Computed values

MnSnF₄ (space group I4₁md)
functional: r2SCAN+U
magnetization M: 0.00 μB/atom

MnCoB₂ (space group Amm2)
functional: r2SCAN
magnetization M: 0.88 μB/atom
experiment: Co0.5Mn0.5B (alloy, Pnma): saturation moment per atom 0.4245 μB (VSM)

ScHfAl₂ (space group P4/mmm)
functional: r2SCAN
magnetization M: 0.00 μB/atom

Ti₃O(PO₄)₃ (space group P2₁/m)
functional: r2SCAN+U
magnetization M: 0.00 μB/atom

Hf₃Rh₂IrGa₃ (space group P6̄2m)
functional: r2SCAN
magnetization M: 0.00 μB/atom

V₃Ru₃Rh₂ (space group Pmmm)
functional: r2SCAN
magnetization M: 0.09 μB/atom

ordered W₀.₇₅Mo₀.₂₅Fe₂ (space group P3m1)
functional: r2SCAN
magnetization M: 1.75 μB/atom

TiVRhAl (space group F4̄3m)
functional: r2SCAN
magnetization M: 0.75 μB/atom

Li₂MnUCl₈ (space group P2/m)
functional: r2SCAN+U+rVV10
magnetization M: 0.00 μB/atom

ordered TaTe₁.₅S₀.₅ (space group P6̄m2)
functional: r2SCAN+rVV10
magnetization M: 0.23 μB/atom

Ba₂CrSe₃ (space group Pnma)
functional: r2SCAN+rVV10
magnetization M: 0.67 μB/atom

mullite-type LaMn₂O₅
functional: r2SCAN+U
magnetization M: 0.00 μB/atom

Fe₃Ni₂Rh₂ (space group C2/m)
functional: r2SCAN
magnetization M: 1.75 μB/atom

NbFeGe (space group P6̄2m)
functional: r2SCAN
magnetization M: 0.00 μB/atom

Co₂WAl (space group P4/mmm)
functional: r2SCAN
magnetization M: 0.00 μB/atom

V₅MnRu₆ (space group Cmmm)
functional: r2SCAN
magnetization M: 0.57 μB/atom